DFT results

crystal & symmetry & case & method & result & expt. \\
\hline
GST124 (GeSb$_2$Te$_4$) & R$\bar{3}$m, rhombohedral & - & DFT-r2SCAN & a 4.303 Å; cell parameter along the c axis 39.12 Å & a = 4.24, c = 41.125 Å (stable, layered) \\
Ca$_4$Bi$_2$O (calcium bismuth oxide) & I4/mmm, tetragonal & - & DFT-r2SCAN & a 4.743 Å; cell parameter along the c axis 16.52 Å; D$_{calc}$ 5.309 g/cc; mean nearest-neighbor separation 2.714 Å; mean interatomic distance between bismuth and its 9 nearest neighbouring atoms 3.335 Å & a = 4.719 Å \\
Ta$_2$Mo$_2$SSe$_7$ & P3m1, trigonal & - & r2SCAN+D3(BJ) & a 3.362 Å; cell parameter along the c axis 25.71 Å & - \\
GeIn$_2$Te$_4$ & - & As-for-Te substitution (As$_\text{Te}$) (3-fold site) in a sheet, 1 out of 16 & DFT-r2SCAN & a 4.224 Å; distance between the outermost atomic planes 10.85 Å; mean distance between the dopant and its 3 nearest neighbours 2.641 Å; relative change in area per atom -1.414 % & - \\
BiSbSe$_2$ & P3m1, trigonal & - & PBE+D3(BJ) & a 4.160 Å; cell parameter along the c axis 22.41 Å & - \\
scandium aluminate (ScAlO$_3$) & R3c, rhombohedral & In-for-Al substitution (In$_\text{Al}$), 1 out of 8 & DFT-PBEsol & a 5.109 Å; cell parameter along the c axis 13.43 Å; mean distance between the dopant and its 6 nearest neighbours 2.122 Å; per-atom volume change ΔV/V$_0$ 3.758 % & - \\
ThCr2Si2-type BaRh$_2$As$_2$ & - & Pb-for-As substitution (Pb$_\text{As}$), 1 out of 10 & DFT-r2SCAN & a 4.084 Å; cell parameter along the c axis 13.11 Å; mean distance between the dopant and its 4 nearest neighbours 2.697 Å; per-atom volume change ΔV/V$_0$ 2.176 % & - \\
Cs2HF & R-3m & - & DFT-PBE & a 4.413 Å; cell parameter along the c axis 21.72 Å; D$_{calc}$ 3.886 g/cc; mean nearest-neighbor separation 3.103 Å; closest atom–atom distance 3.080 Å & - \\